Simulation summary

[PBEsol] rock-salt NbC (Fm-3m), at 10 GPa: V/N = 10.7 Å^3/atom; vs observed: NbC (Fm-3m) at ambient pressure: volume 11.16 Å³/atom (diffraction)
[PBE] intermetallic SrAu2 (P6/mmm), -1.5% (0001) biaxial strain: length of lattice vector a = 4.728 Å, unit-cell parameter c = 4.022 Å, ρ = 10.27 g/cc, mean NN distance = 2.950 Å, shortest Au–neighbor distance in the first coordination shell = 2.729 Å, longest Au–X distance (X = first-shell neighbor) = 2.729 Å
[WC] RuNiGe2 (ruthenium nickel germanide) (P4/mmm), +1.5% (001) biaxial strain: density of electronic states g(E) within roughly 0.2 eV on either side of the Fermi level = 0.609 states/eV per atom
[MACE-MPA-0+D3(BJ) (machine-learned potential)] La2SiGeO7 (Cm): V/N = 15.2 Å^3/atom